Calculated properties

Task: estimate the PBEsol result for AlBAs2 (P-4m2, #115) (+1.5% isotropic strain within the (001) plane).
Answer: volume per atom 18.2 A^3/atom

Q: What does PBEsol give for Pt4AgCu5 (Pmmm, #47)?
A: The volume per atom is 13.4 A^3/atom.

Q: What does HSEsol+SOC give for Cu3AsTe2Se2 (C2) (+2% uniaxial strain along [001])?
A: The volume per atom is 23.3 A^3/atom.

Task: estimate the r2SCAN result for Ti3TaAl2N2 (P3m1, #156).
Answer: volume per atom 13.2 A^3/atom

Task: estimate the PET-OMAD-S (machine-learned potential) result for Cu2ZnGeTe3S (Cm).
Answer: volume per atom 24.3 A^3/atom

Task: estimate the PBEsol result for KAuF6 (R-3).
Answer: volume per atom 15.3 A^3/atom
Experiment gives KAuF6 (R-3m) a volume of 14.83 Å³/atom (diffraction).

Q: What does SCAN+rVV10 give for calcium hexafluoroplumbate (Fm-3m, #225) (P = 8 GPa)?
A: The volume per atom is 17.9 A^3/atom.

Q: What does PBEsol give for In4Al2NAs5 (Pm)?
A: The volume per atom is 23.9 A^3/atom.

Task: estimate the LDA result for Ti2PdFeZn2In2 (P-4m2).
Answer: volume per atom 14.8 A^3/atom

Task: estimate the r2SCAN result for α-quartz silica (+1% isotropic strain within the (0001) plane).
Answer: volume per atom 12.8 A^3/atom
In the lab, unstrained SiO2 (P3221) shows a volume of 12.57 Å³/atom (diffraction).

Q: What does PET-OMAD-S+D3(BJ) (machine-learned potential) give for KNa2SbS2Se2 (Fmm2, #42)?
A: The volume per atom is 24.0 A^3/atom.

Task: estimate the PBEsol result for MoP2 (C2/m).
Answer: volume per atom 14.3 A^3/atom

Task: estimate the r2SCAN result for TiNiGe (P4/nmm).
Answer: volume per atom 13.9 A^3/atom

Q: What does LDA give for MgY2In (Fm-3m, #225)?
A: The volume per atom is 24.6 A^3/atom.

Task: estimate the PBEsol result for Pb3Sn2HgTe6 (C2/m, #12).
Answer: volume per atom 31.5 A^3/atom

Q: What does MS-PBEl give for RuCo2GeSi2 (P4mm, #99)?
A: The volume per atom is 11.7 A^3/atom.

Task: estimate the rev-vdW-DF2 result for Mg3Cd2ZnTe6 (P-4m2, #115).
Answer: volume per atom 34.2 A^3/atom

Q: What does EAM (force field) give for TaAu2Al (P63/mmc, #194) (remark: doubtful: it relaxed to a cell whose proportions differ from the given one's by over 8%)?
A: The volume per atom is 18.9 A^3/atom.

Q: What does PET-MAD-S 1.6 (machine-learned potential) give for La4PSbBi2 (P2/m, #10)?
A: The volume per atom is 33.9 A^3/atom.

Task: estimate the PBEsol result for Tb2O2S (P-3m1).
Answer: volume per atom 16.1 A^3/atom

Q: What does BEEF-vdW give for Co3PtN (Pm-3m, #221)?
A: The volume per atom is 11.2 A^3/atom.

Q: What does r2SCAN give for scandium(III) sulfide (R-3c, #167) (+1.6% isotropic strain within the (11-20) plane)?
A: The volume per atom is 21.5 A^3/atom.

Task: estimate the r2SCAN result for lithium oxide (P42/mnm, #136).
Answer: volume per atom 9.3 A^3/atom
Measurements on Li2O (Fm-3m) find a volume of 8.23 Å³/atom (diffraction).

Task: estimate the HSE06 result for Li4S3OH4 (Pm, #6).
Answer: volume per atom 13.5 A^3/atom

Task: estimate the GFN1-xTB (tight binding) result for Ga2Al2As3Bi (Fmm2, #42).
Answer: volume per atom 26.1 A^3/atom

Task: estimate the PBEsol result for CsIS2O (Cm, #8).
Answer: volume per atom 27.8 A^3/atom

Task: estimate the SCAN result for CoGe2 (Fm-3m).
Answer: volume per atom 14.5 A^3/atom

Task: estimate the r2SCAN-L result for L12 Ni3Ge (Pm-3m) (+1.6% uniaxial strain along [111]).
Answer: volume per atom 11.3 A^3/atom

Q: What does PET-MAD-S 1.6 (machine-learned potential) give for anatase TiO2 (I41/amd) (+1.5% uniaxial strain along [110])?
A: The volume per atom is 11.4 A^3/atom.
Experimentally, unstrained TiO2 (I41/amd) has a volume of 11.35 Å³/atom (298 K, diffraction).

Q: What does r2SCAN give for Ti2MoAl (P4/mmm, #123)?
A: The volume per atom is 16.1 A^3/atom.

Task: estimate the PBE0 result for LiIrSSe (R3m).
Answer: volume per atom 20.9 A^3/atom

Task: estimate the SG4 result for Ni3In2Sb (P6/mmm, #191).
Answer: volume per atom 16.7 A^3/atom